compound & symmetry & system & experimental value & theory & remark & result \\
\hline
tetragonal Sr$_2$NiO$_3$Cl & P4/nmm & - & - & r²SCAN & - & E$_{form}$ -2.35 eV atom⁻¹ \\
hexagonal PuGaSn & P6/mmm & - & - & LDA & - & magnetic moment per atom 1.86 μ_B/atom \\
triclinic PSeSN$_3$Cl$_2$ & P$\bar{1}$ & using the VSeSN$_3$Cl$_2$ cell parameters & - & r2SCANh & - & theoretical VBM–CBM gap 0.99 eV \\
Nb2MoReSe8 & P3m1 & -2% biaxial strain in the (0001) plane & - & GFN1-xTB (tight binding) & doubtful: it relaxed to a cell whose proportions differ from the given one's by over 8% & theoretical VBM–CBM gap 0.00 eV \\
hexagonal LuI$_3$ & P6$_3$/m & +1.8% [0001]/[11$\bar{2}$0] shear strain & - & HSE06+D3 & - & mean nearest-neighbour distance 3.002 Å; minimum first-shell distance around I 3.001 Å; distance from I to its farthest first-shell neighbor 3.009 Å \\
triclinic C$_{12}$H$_{10}$Cl$_2$HgN$_2$O$_4$ & P$\bar{1}$ & - & a = 3.83, b = 6.563, c = 14.583 Å (single crystal, 298 K, single-crystal X-ray diffraction, on the paper's own axes) & r2SCAN+D3(BJ) & - & cell parameter a 3.757 Å; unit-cell edge length b 6.473 Å; c-axis lattice parameter 14.37 Å; calculated density 2.522 g cm⁻³; mean nearest-neighbour distance 1.271 Å; minimum first-shell distance around N 1.329 Å \\
Sr4ZnO5 & I4/m & - & - & B1WC & - & average volume per atom 15.3 Å3/atom \\
tetragonal MgFe$_2$B$_2$ & I4/mmm & - & - & LDA & not the ground state & mean density of states in a window of roughly ±0.2 eV centred on E$_F$ 0.621 states/eV per atom; spin polarization around the Fermi energy -52.42 %; largest on-site spin moment 1.078 Bohr magnetons \\
orthorhombic Ag$_2$Te$_3$ & Fdd2 & - & - & PBEsol+D3 & - & mean density of states in a window of roughly ±0.2 eV centred on E$_F$ 0.120 states/eV per atom \\
rhombohedral Pb$_4$GeSe$_3$Te$_2$ & R$\bar{3}$m & - & - & GGA-PBEsol & doubtful: the gap is so narrow that the bands may be inverted & directionally averaged hole effective mass (harmonic mean) 0.096 mₑ \\
high-temperature BaSiO$_3$ & - & biaxially strained by -3.6% in the (100) plane, cell otherwise fixed & - & GGA-PBEsol & - & m$_e$* 0.42 mₑ \\
Sn2SiGeO8 & I-4m2 & - & - & r²SCAN & - & average volume per atom 11.0 Å3/atom \\
orthorhombic Ca$_2$SnO$_4$ & Fddd & using the Sr$_2$SnO$_4$ cell parameters & unstrained Ca2SnO4 (Pbam): band gap = 5.05 eV & HSE & - & theoretical VBM–CBM gap 3.76 eV \\
NaScSSe & R3m & - & - & PBE0 & - & average volume per atom 21.5 Å3/atom \\
tetragonal Nb$_4$Ag & I4/m & - & - & r²SCAN & - & average volume per atom 18.1 Å3/atom \\
CdI2-type NiO$_2$ & - & [0001] axis strained uniaxially by -1.5% & - & r2SCAN+D3(BJ) & - & m$_e$* 0.82 mₑ \\
BaZrIrAl & F-43m & - & - & r²SCAN & - & average volume per atom 20.7 Å3/atom \\
orthorhombic In$_2$AlSb$_3$ & Imm2 & - & - & AM05 & without LO-TO splitting & highest phonon wavenumber at q = 0 (without LO–TO splitting) 305 cm⁻¹ \\
wadsleyite (Mg$_2$SiO$_4$) & Imma & pressurized to 20 GPa & Mg2SiO4 (beta, Imma) at ambient pressure: refractive index = 1.702 (mean index of birefringent phase) & r2SCANh & - & lowest photon energy hν with α ≥ 10 μm⁻¹ 8.801 eV; reflectivity R(λ = 589 nm) 5.775 %; n(589 nm) 1.633; k (589 nm) 0.000; n(193 nm) 1.756; k (193 nm) 0.000 \\
NaTaI6 & C2/m & - & - & r2SCAN+D3(BJ) & - & theoretical VBM–CBM gap 1.20 eV \\
Ti3N2O & C2/m & - & - & r2SCAN+D3(BJ)-ATM & - & average volume per atom 9.5 Å3/atom \\
monoclinic Li$_4$Pb$_2$S$_5$O & Cm & using the Li$_4$Ge$_2$S$_5$O cell parameters & - & HSE & - & theoretical VBM–CBM gap 1.22 eV \\
TaMn3Pd12 & P4/mmm & - & - & r²SCAN & - & theoretical VBM–CBM gap 0.00 eV \\
monoclinic BaO$_4$ & C2/c & - & - & optB86b-vdW & doubtful: the average over energy may be far from the value at the Fermi level itself, and can even change the other way & mean density of states in a window of roughly ±0.2 eV centred on E$_F$ 1.198 states/eV per atom \\